Crystal	Symmetry	Method	Remark	Result	experiment
monoclinic Sb2F7	P21/m	r2SCAN and r2SCAN+rVV10	-	electronic permittivity 2.66; ionic permittivity 18.7; refractive index 1.63; birefringence 0.116; reflectance below the gap 0.057; electronic polarisability 11.3 Å³ per formula unit	-
monoclinic Na2MnF5	P21/c	r2SCAN+U and HSE06	-	electronic permittivity 2.03; ionic permittivity 4.51; refractive index 1.42; birefringence 0.034; reflectance below the gap 0.031; electronic polarisability 6.26 Å³ per formula unit	-
orthorhombic CsNaGeF6	Pbcm	HSE06 hybrid DFT	-	electronic permittivity 1.97; refractive index 1.40; birefringence 0.005; reflectance below the gap 0.028; electronic polarisability 8.39 Å³ per formula unit	-
monoclinic YAu2(SO4)4	C2/m	r2SCAN and HSE06	-	electronic permittivity 3.04; ionic permittivity 4.64; refractive index 1.74; birefringence 0.299; reflectance below the gap 0.073; electronic polarisability 30.8 Å³ per formula unit	-
double perovskite Ca2CoTeO6	-	r2SCAN+U and HSE06	-	electronic permittivity 3.73; ionic permittivity 9.52; refractive index 1.93; birefringence 0.013; reflectance below the gap 0.101; electronic polarisability 13.4 Å³ per formula unit	-
orthorhombic praseodymium orthoborate	-	r2SCAN meta-GGA	-	electronic permittivity 3.56; ionic permittivity 9.47; refractive index 1.89; birefringence 0.098; reflectance below the gap 0.094; electronic polarisability 6.61 Å³ per formula unit	-
monoclinic gadolinium orthoniobate	C2/c	HSE06 hybrid DFT	-	electronic permittivity 4.30; refractive index 2.07; birefringence 0.103; reflectance below the gap 0.122; electronic polarisability 9.53 Å³ per formula unit	-
hexagonal BaYZn3GaO7	P63mc	HSE06 hybrid DFT	-	electronic permittivity 3.53; refractive index 1.88; birefringence 0.003; reflectance below the gap 0.093; electronic polarisability 19.6 Å³ per formula unit	-
CaMgSi2P4	I-4	r2SCAN meta-GGA	-	electronic permittivity 8.50; ionic permittivity 5.70; refractive index 2.92; birefringence 0.082; reflectance below the gap 0.239; electronic polarisability 29.0 Å³ per formula unit	-
orthorhombic Ba5Ga4Se10	Fmm2	HSE06 hybrid DFT	-	electronic permittivity 6.06; refractive index 2.46; birefringence 0.074; reflectance below the gap 0.178; electronic polarisability 80.6 Å³ per formula unit	-
NaMg4V3O12	I-42d	HSE06 hybrid DFT	-	electronic permittivity 3.34; refractive index 1.83; birefringence 0.069; reflectance below the gap 0.086; electronic polarisability 23.6 Å³ per formula unit	-
rhombohedral ScSb3Te6	R-3m	r2SCAN and r2SCAN+rVV10	-	electronic permittivity 21.3; ionic permittivity 33.7; refractive index 4.61; birefringence 1.329; reflectance below the gap 0.414; electronic polarisability 67.3 Å³ per formula unit	-
orthorhombic La3NSe3	Pnma	r2SCAN and r2SCAN+rVV10	-	electronic permittivity 7.00; ionic permittivity 12.4; refractive index 2.65; birefringence 0.016; reflectance below the gap 0.204; electronic polarisability 29.3 Å³ per formula unit	-
BaMg2O3	Immm	HSE06 hybrid DFT	-	electronic permittivity 3.42; refractive index 1.85; birefringence 0.029; reflectance below the gap 0.089; electronic polarisability 8.46 Å³ per formula unit	-
tetragonal YScO2S	P4mm	r2SCAN meta-GGA	-	electronic permittivity 4.56; ionic permittivity 8.68; refractive index 2.13; birefringence 0.018; reflectance below the gap 0.131; electronic polarisability 11.0 Å³ per formula unit	-
orthorhombic TlCu2O2	Imma	HSE06 hybrid DFT	-	electronic permittivity 7.09; refractive index 2.66; birefringence 0.345; reflectance below the gap 0.206; electronic polarisability 12.0 Å³ per formula unit	-
monoclinic Sr2Sb2O2Te3	C2/m	r2SCAN and r2SCAN+rVV10	-	electronic permittivity 14.6; ionic permittivity 64.4; refractive index 3.82; birefringence 2.281; reflectance below the gap 0.343; electronic polarisability 47.4 Å³ per formula unit	-
orthorhombic NiMnO2(OH)	Cmc21	r2SCAN+U and HSE06	-	electronic permittivity 4.39; ionic permittivity 4.60; refractive index 2.09; birefringence 0.271; reflectance below the gap 0.125; electronic polarisability 7.01 Å³ per formula unit	-
monoclinic Ba3CoO4	C2/c	r2SCAN+U and HSE06	has imaginary modes	electronic permittivity 3.98; refractive index 1.99; birefringence 0.076; reflectance below the gap 0.110; electronic polarisability 17.7 Å³ per formula unit; highest polar longitudinal frequency 624 cm-1	-
trigonal sodium hexafluoroplatinate(IV)	P321	HSE06 hybrid DFT	-	electronic permittivity 2.10; refractive index 1.45; birefringence 0.026; reflectance below the gap 0.034; electronic polarisability 8.17 Å³ per formula unit	refractive index = 1.469 (single crystal, middle principal value)
orthorhombic sodium trifluoromanganate	Pnma	HSE06 hybrid DFT	-	electronic permittivity 2.11; refractive index 1.45; birefringence 0.002; reflectance below the gap 0.034; electronic polarisability 4.08 Å³ per formula unit	refractive index = 1.425 (powder, at 589 nm, grain immersion in white light)
perovskite SmVO3	-	HSE06 hybrid DFT	-	electronic permittivity 4.79; refractive index 2.19; birefringence 0.052; reflectance below the gap 0.139; electronic polarisability 7.75 Å³ per formula unit	-
SnGe3Se4	Pm	r2SCAN and r2SCAN+rVV10	-	electronic permittivity 13.5; ionic permittivity 9.17; refractive index 3.68; birefringence 0.215; reflectance below the gap 0.328; electronic polarisability 37.8 Å³ per formula unit	-
AlTiNbO6	P42nm	HSE06 hybrid DFT	-	electronic permittivity 5.03; refractive index 2.24; birefringence 0.147; reflectance below the gap 0.147; electronic polarisability 12.7 Å³ per formula unit	-